Simulation summary

Q: What does GW (G0W0 from PBE) give for monoclinic NaOH (P21/m) (+2% biaxial strain in the (001) plane)?
A: The theoretical E_gap is 5.8 eV.

Task: estimate the GLLB-SC result for HfZrSn2S8 (P3m1).
Answer: theoretical E_gap 2.0 eV

Q: What does revTPSS give for In6NBr3 (No. 225)?
A: The theoretical E_gap is 0.0 eV.

Task: estimate the DFT-PBE result for AgAlSSe (No. 9) (under biaxial strain of +0.75% in the (010) plane).
Answer: theoretical E_gap 1.4 eV

Q: What does HSE06@PBE give for GaBP2 (No. 156) (+2% (0001) biaxial strain, out-of-plane dimension fixed)?
A: The theoretical E_gap is 1.2 eV.

As measured, SnGe7 (alloy, Fd-3m) has a band gap of 0.49 eV (film, 4 K, photoluminescence peak).
Q: What does GFN1-xTB (tight binding) give for SnGe7 (R3) (+3.6% biaxial strain in the (0001) plane)?
A: The theoretical E_gap is 0.0 eV.

Q: What does DFT (LDA) give for CaBaZr2O6 (P4/mmm)?
A: The theoretical E_gap is 3.1 eV.

Task: estimate the DFT-PBE result for KNbS2 (No. 194).
Answer: theoretical E_gap 0.8 eV

Task: estimate the DFT-PBEsol result for a two-dimensional crystal of TiSiTe.
Answer: theoretical E_gap 0.0 eV

Q: What does GW (G0W0 from PBE) give for GeSiO4 (No. 82)?
A: The theoretical E_gap is 7.9 eV.

Task: estimate the HSE06@PBE result for Ge4SSe2Te (Pm).
Answer: theoretical E_gap 1.0 eV

Q: What does rSCAN give for SbGaAs2 (No. 160)?
A: The theoretical E_gap is 0.0 eV.

Task: estimate the HSE06@PBE result for CsSnClI2 (P4/mmm).
Answer: theoretical E_gap 0.8 eV

In the lab, unstrained Cu2O (Pn-3m) shows a band gap of 2.2 eV (0 K).
Task: estimate the mBJ result for cuprite Cu2O (uniaxial strain ε = -1.5% along [111]).
Answer: theoretical E_gap 0.8 eV

Task: estimate the PBE0 result for ScAu2FeO4 (No. 12) (under biaxial strain of -0.5% in the (001) plane).
Answer: theoretical E_gap 2.1 eV

Task: estimate the DFT-PBE result for LuScTa2O8 (No. 8) (uniaxial strain ε = -2% along [100]).
Answer: theoretical E_gap 3.6 eV

Task: estimate the HSEsol result for Pb2HfTiO6 (No. 87).
Answer: theoretical E_gap 3.4 eV

Q: What does GW (G0W0 from PBE) give for GaAlAs2 (No. 156)?
A: The theoretical E_gap is 1.5 eV.

Q: What does HSEsol give for a two-dimensional crystal of BiSbTe3 (strained +0.8% along both in-plane axes)?
A: The theoretical E_gap is 1.1 eV.

In the lab, MoC (NaCl type, Fm-3m) shows a band gap of 0 eV (a metal, no gap).
Task: estimate the vdW-DF-C09 result for MoC (No. 216).
Answer: theoretical E_gap 0.0 eV

Q: What does WC give for InAl3O6 (R3) (on the lattice of InGa3O6)?
A: The theoretical E_gap is 2.9 eV.

Q: What does GLLB-SC give for ScBi2GaO6 (No. 146) (uniaxial strain ε = -1% along [0001])?
A: The theoretical E_gap is 5.2 eV.

Task: estimate the DFT-r2SCAN result for Li2BiNbO6 (No. 38).
Answer: theoretical E_gap 0.9 eV

Measurements on In2Ge2O7 (C2/m) find a band gap of 4.43 eV.
Task: estimate the HSE06@PBE result for pyrochlore In2Ge2O7.
Answer: theoretical E_gap 2.6 eV

In the lab, BaSnO3 (Pm-3m) shows a band gap of 2.99 eV (cubic perovskite, single crystal, 297 K, indirect, optical transmission).
Q: What does PBEsol0 give for cubic BaSnO3?
A: The theoretical E_gap is 2.6 eV.

Task: estimate the DFT (LDA) result for CdHgS2 (No. 115) (remark: doubtful: the gap is so narrow that the bands may be crossed or inverted).
Answer: theoretical E_gap 0.1 eV

Q: What does DFT-PBEsol give for Ta4InTe4Se4 (No. 216)?
A: The theoretical E_gap is 0.0 eV.

Q: What does DFT (LDA) give for CSi3O8 (No. 12)?
A: The theoretical E_gap is 3.3 eV.

Measurements on RbF (rock salt, Fm-3m) find a band gap of 10.3 eV (mostly low-temperature values).
Task: estimate the PBE+D3(BJ) result for CsCl-type RbF.
Answer: theoretical E_gap 6.1 eV

Q: What does r²SCAN0 give for GaIn3N4 (No. 215)?
A: The theoretical E_gap is 1.9 eV.

Q: What does MS2 give for TiSiN2O (No. 4) (under biaxial strain of +4.5% in the (001) plane)?
A: The theoretical E_gap is 2.6 eV.

Task: estimate the HSE06@PBE result for orthorhombic perovskite KNbO3.
Answer: theoretical E_gap 3.8 eV